{"compound": "thallium gold iodide (TlAu3I4)", "space_group": "P-1, no. 2", "method": "r²SCAN", "magnetic moment [μB/atom]": 0.0}
{"compound": "CsAu(OH)4", "space_group": "Amm2, no. 38", "method": "r2SCAN+rVV10", "mean atomic volume [Å^3/atom]": 12}
{"compound": "lead thorium oxide (Pb2Th5O12)", "space_group": "C2/m, no. 12", "method": "GGA-PBEsol", "mean atomic volume [Å^3/atom]": 16}
{"compound": "CrSbO4", "space_group": "I41md", "system": "start: r²SCAN", "method": "spin-polarised G₀W₀@r2SCAN (with PBE+U's spin-orbit coupling added)", "r2SCAN+G0W0 band gap with SOC [eV]": 2.23, "CBM exchange splitting Δex (G₀W₀/r²SCAN + SOC) [eV]": 0.00, "energy of the lowest unoccupied d level above the conduction band minimum (G0W0 on r2SCAN, with SOC) [eV]": 1.33}
{"compound": "manganese gold fluoride (MnAuF5)", "space_group": "P4/mmm, no. 123", "method": "r2SCAN+U", "mean atomic volume [Å^3/atom]": 18}
{"compound": "molybdenum rhenium aluminum germanide (MoReAlGe3)", "space_group": "P4/nmm, no. 129", "method": "GGA-PBE", "crystal density [g cm⁻³]": 9.73, "E_hull (compound itself excluded from the hull) [meV per atom]": 26, "cohesion energy [eV atom⁻¹]": 4.95, "N(EF) [per eV per atom]": 0.15}
{"compound": "lithium lanthanum phosphide (Li3LaP2)", "space_group": "P-3m1, no. 164", "system": "start: r²SCAN", "method": "GW (G₀W₀@r2SCAN)", "calculated band-gap energy [eV]": 1.0}
{"compound": "strontium gold phosphide (SrAuP)", "space_group": "P-6m2, no. 187", "method": "r²SCAN", "magnetic moment [μB/atom]": 0.0}
{"compound": "K17Pb2 intermetallic", "space_group": "P4/mmm, no. 123", "method": "r²SCAN", "mean atomic volume [Å^3/atom]": 70}
{"compound": "BaSnS2", "space_group": "P21/c", "measured": "density 4.6298 g/cm³ (monoclinic, X-ray density)", "method": "r²SCAN", "crystal density [g cm⁻³]": 4.48, "E_hull (compound itself excluded from the hull) [meV per atom]": -19, "cohesion energy [eV atom⁻¹]": 4.31}
{"compound": "monoclinic CaC2-II", "measured": "CaC2 (P-1): volume 16.32 Å³/atom (diffraction)", "method": "HSE", "mean atomic volume [Å^3/atom]": 16}
{"compound": "SrCrO2", "space_group": "P4/mmm", "method": "r2SCAN+rVV10", "mean atomic volume [Å^3/atom]": 13}
{"compound": "radium titanium oxide (RaTiO3)", "space_group": "Pm-3m, no. 221", "method": "r2SCANh", "calculated band-gap energy [eV]": 2.8}
{"compound": "ordered Ca4MnSe1.5S3.5", "space_group": "R-3m, no. 166", "method": "r2SCAN+rVV10", "crystal density [g cm⁻³]": 3.29, "E_hull (compound itself excluded from the hull) [meV per atom]": 22, "cohesion energy [eV atom⁻¹]": 4.86}
{"compound": "CoTeSe", "space_group": "Pmn2_1, no. 31", "system": "double counting: fixed, kelvin: 600", "method": "PBEsol+DMFT at 600 K with a fixed double counting, paramagnetic", "Eg (DMFT, paramagnetic) [eV]": 0.0, "m*/m_DFT from DMFT": 2.1, "electronic specific heat coefficient γ per formula unit from dynamical mean-field theory [mJ/(mol K²)]": 15.0, "maximum persistent local magnetic moment along one axis in the paramagnetic state (DMFT) [Bohr magnetons]": 0.6, "maximum DMFT instantaneous local moment √⟨m_z²⟩ [Bohr magnetons]": 1.48}
{"compound": "U2O3Cl4", "space_group": "C2/m, no. 12", "method": "r2SCAN+rVV10", "calculated band-gap energy [eV]": 1.1}
{"compound": "Hf4Al3 intermetallic", "space_group": "P6/mmm, no. 191", "measured": "density 9.844 g/cm³ (X-ray)", "method": "r²SCAN", "crystal density [g cm⁻³]": 9.89, "E_hull (compound itself excluded from the hull) [meV per atom]": -45, "cohesion energy [eV atom⁻¹]": 5.62, "N(EF) [per eV per atom]": 0.33}
{"compound": "lanthanum cobalt aluminum oxide (La2CoAl2O7)", "space_group": "P-42_1m, no. 113", "method": "r2SCAN+U", "maximum local magnetic moment [Bohr magnetons]": 2.48, "magnetization [T]": 0.00, "energetic preference for ferromagnetism over the lowest-lying alternative ordering [meV per magnetic atom]": -2}
{"compound": "PdAl2S4", "space_group": "P42/mnm", "method": "r2SCAN+rVV10", "mean atomic volume [Å^3/atom]": 21}
{"compound": "FeSeO4", "space_group": "Cmcm, no. 63", "method": "r2SCAN+U", "formation energy from the elements [eV atom⁻¹]": -1.1}
{"compound": "gadolinium gold germanide (GdAu2Ge2)", "space_group": "I4/mmm, no. 139", "method": "r²SCAN", "maximum local magnetic moment [Bohr magnetons]": 7.11, "magnetization [T]": 0.00, "absolute DOS spin polarization at EF [%]": 0.0, "energetic preference for ferromagnetism over the lowest-lying alternative ordering [meV per magnetic atom]": -10}
{"compound": "SrTiSiO5", "space_group": "C2/c", "method": "r²SCAN", "crystal density [g cm⁻³]": 4.15, "cohesion energy [eV atom⁻¹]": 6.47}
{"compound": "Zr6CoAl2 intermetallic", "space_group": "P-62m, no. 189", "method": "r²SCAN", "calculated band-gap energy [eV]": 0.0}
{"compound": "La3Th4Pt3 intermetallic", "space_group": "P6_3mc, no. 186", "method": "r²SCAN", "mean atomic volume [Å^3/atom]": 29}
{"compound": "La2Pt3 intermetallic", "space_group": "P4/mbm, no. 127", "method": "r²SCAN", "mean atomic volume [Å^3/atom]": 23}
{"compound": "cesium potassium thallium fluoride (Cs2KTlF6)", "space_group": "Fm-3m, no. 225", "method": "HSE", "calculated minimum vertical gap between the valence and conduction bands [eV]": 6.06, "crystal density [g cm⁻³]": 4.87, "E_hull (compound itself excluded from the hull) [meV per atom]": -20}
{"compound": "Y2Ir2In intermetallic", "space_group": "Cmmm, no. 65", "method": "r²SCAN", "magnetic moment [μB/atom]": 0.0}
{"compound": "DyLuS3", "space_group": "R32", "method": "r²SCAN", "formation energy from the elements [eV atom⁻¹]": -2.4}
{"compound": "Ti2TaMnOs4 intermetallic", "space_group": "I4/mmm, no. 139", "method": "r²SCAN", "formation energy from the elements [eV atom⁻¹]": -0.5}
{"compound": "potassium ruthenium oxide (KRuO3)", "space_group": "R-3m, no. 166", "method": "r²SCAN", "formation energy from the elements [eV atom⁻¹]": -1.4}
{"compound": "copper scandium selenide (CuScSe2)", "space_group": "P3m1, no. 156", "method": "r2SCAN+rVV10", "magnetic moment [μB/atom]": 0.0}
{"compound": "silver manganese iron selenide (AgMn2FeSe4)", "space_group": "I-42m, no. 121", "method": "r²SCAN", "maximum local magnetic moment [Bohr magnetons]": 4.12, "magnetization [T]": 0.00, "energetic preference for ferromagnetism over the lowest-lying alternative ordering [meV per magnetic atom]": -451}